- Mg3ZnO4 (space group C2/m), +2.25% shear strain between [100] and [010]: GGA-PBEsol mean distance to the nearest neighbour 2.089 Å, shortest distance from O to its first shell of neighbours 2.084 Å, longest distance from O to its first shell of neighbours 2.168 Å
- SnZrSe3Te (space group P21/m): MS2 (remark: doubtful: it includes the strain energy of another functional's geometry) formation energy -0.80 eV per atom
- ordered Y3Sc0.5Ga0.5N4 (space group C2/m): PET-OMat-S (machine-learned potential) formation energy -1.53 eV per atom
- P-AuBr, +0.8% equibiaxial strain in (001): rev-vdW-DF2 volume 27.9 Å³ per atom; vs experiment: unstrained AuBr (P42/ncm): volume = 28.02 Å³/atom (diffraction)
- stannite Cu2CdSnS4, +1.2% equibiaxial strain in (001): SevenNet-l3i5 (machine-learned potential) energy relative to the unstrained cell 1.178 meV/atom, mean in-plane stress, positive in tension 0.719 GPa
- Mg6AuCu (space group P4/mmm): GGA-PBEsol formation energy -0.15 eV per atom
- HgBrI (space group P-4m2): PBE+D3(BJ) formation energy -0.60 eV per atom
- ordered Mg0.2Zn0.8O (space group Cm), +2% equibiaxial strain in (100): GGA-PBE volume 12.6 Å³ per atom
- CdAs2O6 (space group P-31m), +0.75% equibiaxial strain in (0001): GGA-PBEsol (remark: without LO-TO splitting) highest zone-center phonon 717 cm⁻¹
- Au2CuSn3 (space group Cmc21), +1% equibiaxial strain in (001): GGA-PBE density of states within about 0.4 eV of the Fermi level 0.377 states/eV per atom, mean in-plane stress, positive in tension 1.324 GPa
- K2TaBiO6 (space group P4/mmm): PET-MAD-S 1.6 (machine-learned potential) volume 13.7 Å³ per atom
- NbTi2Si6 (space group C222): MACE-MPA-0 (machine-learned potential) bulk modulus 191 GPa
- Mn2P (space group P-62m): WC magnetic moment 1.09 μB per atom
- Ge4WPbO8 (space group P2/m), lattice parameters set to Ge4WSnO8 values: GGA-PBEsol density of states within about 0.4 eV of the Fermi level 0.240 states/eV per atom
- ordered AlTe0.25Se0.5S0.25, nanosheet, +2% in-plane uniaxial strain perpendicular to the shortest lattice vector: PBE0@PBE (remark: doubtful) ionization energy 6.08 eV
- Pb4NF4Cl (space group Cm): HSE06@PBE computed smallest direct gap 2.916 eV